Calculated properties

With r²SCAN, we obtain for HfCoNiSi₃ (No. 160) (+1.5% biaxial strain in the (0001) plane) a cell parameter a of 3.920 Å, a c of 19.78 Å, a mass per unit volume of 7.202 g/cm³, a mean NN distance of 2.354 Å, a minimum distance from Co to its nearest neighbors of 2.331 Å and a maximum distance from Co to its first-shell neighbors of 2.522 Å.
Calculations on SnZnSe₂ (No. 156) (at 6 GPa) with r2SCAN+D3(BJ) yield a cell parameter a of 3.881 Å, a c of 14.67 Å, a mass per unit volume of 5.936 g/cm³, a mean NN distance of 2.491 Å, a minimum distance from Se to its nearest neighbors of 2.309 Å and a maximum distance from Se to its first-shell neighbors of 2.685 Å.
Calculations on a sheet of CuCl2 (+1.2% uniaxial strain in its plane, at right angles to a shortest lattice vector) with r²SCAN yield a cell parameter a of 3.301 Å, a b lattice parameter of 6.976 Å, a mean NN distance of 2.277 Å, a thickness excluding van der Waals radii of 2.712 Å, a minimum distance from Cl to its nearest neighbors of 2.277 Å and a maximum distance from Cl to its first-shell neighbors of 2.277 Å.
As measured, NpRu2Si2 (I4/mmm) has a = 4.136, c = 9.545 Å (diffraction). Calculations on NpRu₂Si₂ (No. 139) with GGA-PBEsol yield a cell parameter a of 4.107 Å, a c of 9.538 Å, a mass per unit volume of 10.22 g/cm³ and a mean NN distance of 2.521 Å.
With r²SCAN, we obtain for Si₃GeC₆ (No. 8) (-1.2% uniaxial strain along [100]) a cell parameter a of 10.03 Å, a b lattice parameter of 3.015 Å, a c of 7.393 Å, a mass per unit volume of 3.885 g/cm³, a mean NN distance of 1.718 Å and a minimum distance from Si to its nearest neighbors of 1.874 Å.
Calculations on La₂Cu₂PbSn (No. 187) (-1.6% biaxial strain in the (0001) plane) with r²SCAN yield a cell parameter a of 4.529 Å, a c of 8.486 Å, a mass per unit volume of 8.049 g/cm³, a mean NN distance of 2.863 Å, a minimum distance from Pb to its nearest neighbors of 2.615 Å and a maximum distance from Pb to its first-shell neighbors of 2.615 Å.
Calculations on La₃SnN₂ (No. 139) (at 3 GPa) with r²SCAN yield a cell parameter a of 4.846 Å, a c of 12.16 Å, a mass per unit volume of 6.552 g/cm³, a mean NN distance of 2.598 Å, a minimum distance from Sn to its nearest neighbors of 3.427 Å and a maximum distance from Sn to its first-shell neighbors of 4.172 Å.
Calculations on Sr₂ZrNbO₆ (No. 225) with r²SCAN yield a cell parameter a of 8.183 Å, a mass per unit volume of 5.520 g/cm³ and a mean NN distance of 2.193 Å.
With GGA-PBEsol, we obtain for CoPd₅ (No. 189) (spins parallel) a cell parameter a of 4.691 Å, a c of 4.425 Å, a mass per unit volume of 11.64 g/cm³ and a mean NN distance of 2.679 Å.
With r²SCAN, we obtain for AgSO₄ (No. 82) a cell parameter a of 5.894 Å, a c of 4.631 Å, a mass per unit volume of 4.209 g/cm³ and a mean NN distance of 1.596 Å.
With HSE, we obtain for MnTiCl6 (R-3) a cell parameter a of 6.207 Å, a c of 16.72 Å, a mass per unit volume of 2.817 g/cm³ and a mean NN distance of 2.365 Å.
Measurements on unstrained NbGe2 (CrSi2 type, P6222) find a density of 8.295 g/cm³ (X-ray density). Calculations on NbGe₂ (No. 139) (+1.5% biaxial strain in the (001) plane) with r²SCAN yield a cell parameter a of 3.438 Å, a c of 8.452 Å, a mass per unit volume of 7.919 g/cm³, a mean NN distance of 2.767 Å, a minimum distance from Ge to its nearest neighbors of 2.753 Å and a maximum distance from Ge to its first-shell neighbors of 2.849 Å.